Q: What does r2SCAN+rVV10 give for manganese(III) arsenate (space group I4_1md)?
A: The cell volume per atom is 9.7 Å3/atom.
In the lab, MnAsO4 (P21/c) shows a volume of 11.89 Å³/atom (293 K, diffraction).

Q: What does r2SCAN give for RbCrMo2O8 (space group P-3)?
A: The cell volume per atom is 16.8 Å3/atom.

Q: What does r2SCAN give for aluminium tantalate (space group P2/c)?
A: The cell volume per atom is 10.0 Å3/atom.
When AlTaO4 (C2/m) is measured, the volume is 11.73 Å³/atom (diffraction).

Q: What does HSEsol give for magnesium polonide (space group P6_3mc)?
A: The cell volume per atom is 36.1 Å3/atom.

Q: What does r2SCAN give for β-BaZn2As2 (space group I4/mmm)?
A: The cell volume per atom is 23.0 Å3/atom.
In experiments on BaZn2As2 (Pnma), the volume is 23.19 Å³/atom (diffraction).

Q: What does r2SCAN give for VMoB4 (space group P6/mmm)?
A: The cell volume per atom is 8.2 Å3/atom.

Q: What does r2SCAN+rVV10 give for CuC4N3 (space group C2/m)?
A: The cell volume per atom is 13.2 Å3/atom.

Task: estimate the r2SCAN+rVV10 result for IO3 (space group P-1).
Answer: cell volume per atom 13.4 Å3/atom